Crystal & Symmetry & System & Method & Result & experimental value \\
\hline
SnAu$_{2}$BaSe$_{2}$S$_{2}$ & #5 & - & PBEsol & cell volume per atom 26.9 Å3/atom & - \\
HgCd$_{4}$Se$_{2}$Te$_{3}$ & #8 & - & r²SCAN+D3(BJ)-ATM & theoretical widest DOS gap near the Fermi level E$_{F}$ 0.355 eV; theoretical ε(lowest unoccupied) − ε(highest occupied) 0.355 eV & - \\
tetragonal LaVO4 & I41/amd & Sr substituting for La, 1 in 6 & HSE06 & theoretical widest DOS gap near the Fermi level E$_{F}$ 4.283 eV; theoretical ε(lowest unoccupied) − ε(highest occupied) 0.000 eV; net spin magnetization integrated over the cell 1 Bohr magnetons; highest spin moment of any atom 0.159 Bohr magnetons & undoped LaVO4 (monoclinic monazite, P21/c): band gap 3.4 eV (powder, 300 K, diffuse reflectance) \\
(1 0 0) Cu$_{2}$RhTi surface & #139 & 3.6 Å film & rMS-RPBEl & workfunction 4.04 eV & - \\